DFT results

With PET-OMAD-S (machine-learned potential), we obtain for molybdenum trisulfide in #173 a volume of 19 Å³ per atom. Calculations on B3N6NaPb2Sr2 in #69 with revTPSS yield a volume of 15 Å³ per atom. Calculations on CaNbNO2 in I4/mcm with r²SCAN yield a volume of 12 Å³ per atom. With r²SCAN, we obtain for Mo8Nb in #139 (+0.5% (001) biaxial strain) a volume of 16 Å³ per atom. With EAM (force field), we obtain for Co2Fe5 in #12 a volume of 12 Å³ per atom. Calculations on Cl6KNiRh in #162 with PBEsol yield a volume of 25 Å³ per atom. Calculations on BRhRuTi in #216 with r²SCAN yield a volume of 12 Å³ per atom. Calculations on AsSc5Te4 in #71 with PBEsol yield a volume of 24 Å³ per atom. With PET-MAD-S 1.6 (machine-learned potential), we obtain for ordered La3In0.75Al0.25 in #123 a volume of 33 Å³ per atom. Calculations on Au6Al in R-3 (at 15 GPa) with SevenNet-l3i5 (machine-learned potential) yield a volume of 16 Å³ per atom. With optPBE-vdW, we obtain for FeIrZn6 in #25 (remark: not the ground state) a volume of 14 Å³ per atom. With r2SCAN+rVV10, we obtain for Al3CoSi2Y3 in #189 a volume of 19 Å³ per atom. Calculations on tin selenide in #216 with PBEsol yield a volume of 37 Å³ per atom. When SnSe (Fm-3m) is measured, the volume is 27.27 Å³/atom (diffraction). With r2SCAN+D3(BJ), we obtain for C7H7NO3S in P-1 a volume of 10 Å³ per atom. In experiments on C7H7NO3S (P-1), the volume is 10.10 Å³/atom (120 K, diffraction). Calculations on ordered In0.25Sc0.75N in #160 with r²SCAN yield a volume of 15 Å³ per atom. With r²SCAN, we obtain for Au7Ir in #225 a volume of 17 Å³ per atom. Calculations on 2H-CuO2Sc in #194 with HSE06 yield a volume of 13 Å³ per atom. In the lab, it shows a volume of 12.79 Å³/atom (250 K, diffraction). Calculations on C5H4N2O3Se2 in #2 (pressurized to 2 GPa) with rVV10 yield a volume of 11 Å³ per atom. Calculations on AlAs2Ga2P in #44 (-3% (010) biaxial strain) with SevenNet-0 (machine-learned potential) yield a volume of 22 Å³ per atom. With LDA, we obtain for As2CuIn3Se2 in #115 a volume of 26 Å³ per atom. Calculations on HgInSbSe in #160 with rMS-RPBEl yield a volume of 33 Å³ per atom. Calculations on MoTi in #12 with r²SCAN yield a volume of 16 Å³ per atom. Calculations on NaBiAg2Cl6 in R3 (at 6 GPa) with PET-MAD-S 1.6 (machine-learned potential) yield a volume of 22 Å³ per atom. With r²SCAN, we obtain for Co2NiRhW2 in #5 (-0.8% (001) biaxial strain) a volume of 13 Å³ per atom. With HSE06, we obtain for AgCuAl2S4 in I-42m a volume of 20 Å³ per atom. With PET-OMAD-S (machine-learned potential), we obtain for C4GeSi4Sn in #8 (pressurized to 6 GPa) a volume of 13 Å³ per atom. Calculations on silver bifluoride in #194 with HSE06 yield a volume of 15 Å³ per atom. With MACE-MPA-0 (machine-learned potential), we obtain for Ag2Li7 in #162 a volume of 18 Å³ per atom. With r²SCAN, we obtain for Hf2Sn in #194 a volume of 21 Å³ per atom. With EAM (force field), we obtain for Ti4NiAg in P4/mmm a volume of 17 Å³ per atom. With r²SCAN, we obtain for V3W5 in #65 a volume of 15 Å³ per atom. Calculations on Sn3GeO8 in Immm with r²SCAN yield a volume of 11 Å³ per atom.